Calculated properties

Nb₃Mo₃CN₅ [P3m1]
functional: DFT (PBE)
density of states within about 0.4 eV of the Fermi level: 0.583 states/eV per atom
spin polarisation near the Fermi level: 1.87 %
largest spin moment on one atom: 0.322 μB

W₄Se₃Te₅ [Pm], biaxial ε∥ = +1.5%, (001) plane
functional: r2SCAN meta-GGA
density of states within about 0.4 eV of the Fermi level: 0.233 states/eV per atom

TiMo₂ReS₈ [Imm2]
functional: r²SCAN+rVV10
density of states within about 0.4 eV of the Fermi level: 0.165 states/eV per atom

Sr₃P₂As₄Cl₄ [P3m1]
functional: rev-vdW-DF2
remark: doubtful
density of states within about 0.4 eV of the Fermi level: 0.431 states/eV per atom

Mo4S2Se3Te3 [Pm]
functional: DFT-LDA
density of states within about 0.4 eV of the Fermi level: 0.374 states/eV per atom

TaNbVN3 [P-6m2], P-6m2 order with 14% unlike pairs
functional: RPBE
density of states within about 0.4 eV of the Fermi level: 0.146 states/eV per atom

WMoTe4 [P21/m], +1.6% biaxial strain in the (001) plane, other dimensions held
functional: r2SCAN meta-GGA
density of states within about 0.4 eV of the Fermi level: 0.300 states/eV per atom

TiRuSi [Pnma], +4.5% shear strain between [001] and [010]
functional: DFT (PBE)
density of states within about 0.4 eV of the Fermi level: 0.619 states/eV per atom
energy relative to the unstrained cell: 9.457 meV/atom
shear stress: 4.517 GPa

VCoSi [Pnma], [001]–[010] shear strain: +3.38%
functional: r²SCAN+rVV10
density of states within about 0.4 eV of the Fermi level: 0.619 states/eV per atom

Ni₄GeSi₃ [P2₁], biaxial ε∥ = -4.5%, (001) plane
functional: DFT (PBEsol)
density of states within about 0.4 eV of the Fermi level: 0.272 states/eV per atom
energy relative to the unstrained cell: 17.85 meV/atom
mean in-plane stress, positive in tension: -5.636 GPa

Au2CuInSn4 [Pmn21], at 1.5 GPa
functional: DFT-LDA
density of states within about 0.4 eV of the Fermi level: 0.383 states/eV per atom

NbSiC2 [Pm], +3.6% biaxial strain in the (001) plane
functional: DFT (PBEsol)
remark: doubtful: the average over energy may be far from the value at the Fermi level itself, and can even change the other way
density of states within about 0.4 eV of the Fermi level: 0.334 states/eV per atom

Ti₄FeS₈ [C2/m], at 10 GPa
functional: r2SCAN meta-GGA
density of states within about 0.4 eV of the Fermi level: 0.391 states/eV per atom

ZrPt₃Se₈ [P2/m]
functional: r2SCAN meta-GGA
density of states within about 0.4 eV of the Fermi level: 0.201 states/eV per atom

ZrCo₆Ge₃Si₃ [P-6m2]
functional: DFT (PBEsol)
density of states within about 0.4 eV of the Fermi level: 0.684 states/eV per atom

Hf₃TaFe₈ [P3m1]
functional: DFT (PBE)
density of states within about 0.4 eV of the Fermi level: 0.988 states/eV per atom
spin polarisation near the Fermi level: -9.83 %
largest spin moment on one atom: 1.751 μB
experimental value: Hf3TaFe8 (P63/mmc): ordered moment 1.02 μB (for Fe, 2 K, neutron powder diffraction)

Hf₂ZrNbO₈ [P-4m2], biaxial ε∥ = +2.4%, (001) plane
functional: DFT-LDA
remark: doubtful: the average over energy may be far from the value at the Fermi level itself, and can even change the other way
density of states within about 0.4 eV of the Fermi level: 0.250 states/eV per atom

Hf₄Co₇Ge₆ [Im-3m], biaxial ε∥ = -1.5%, (110) plane
functional: rev-vdW-DF2
density of states within about 0.4 eV of the Fermi level: 0.468 states/eV per atom

NbHf₃O₈ [P2/m]
functional: DFT-LDA
remark: doubtful
density of states within about 0.4 eV of the Fermi level: 0.262 states/eV per atom

ZrVSe₄ [Pc]
functional: RPBE
density of states within about 0.4 eV of the Fermi level: 0.350 states/eV per atom
spin polarisation near the Fermi level: 72.58 %
largest spin moment on one atom: 1.311 μB

Zr₅TiN₆ [P-3m1]
functional: DFT-LDA
density of states within about 0.4 eV of the Fermi level: 0.343 states/eV per atom

Fe₃CoPdNi₇ [Pmm2], biaxial ε∥ = -0.75%, (001) plane
functional: DFT (PBEsol)
density of states within about 0.4 eV of the Fermi level: 0.832 states/eV per atom
spin polarisation near the Fermi level: -56.25 %
largest spin moment on one atom: 2.920 μB
energy relative to the unstrained cell: 1.180 meV/atom
mean in-plane stress, positive in tension: -2.140 GPa

Sn2CGe [P3m1]
functional: r²SCAN+D3(BJ)
density of states within about 0.4 eV of the Fermi level: 0.159 states/eV per atom

L10 PdAu
functional: WC
remark: doubtful: the average over energy may be far from the value at the Fermi level itself, and can even change the other way
density of states within about 0.4 eV of the Fermi level: 0.719 states/eV per atom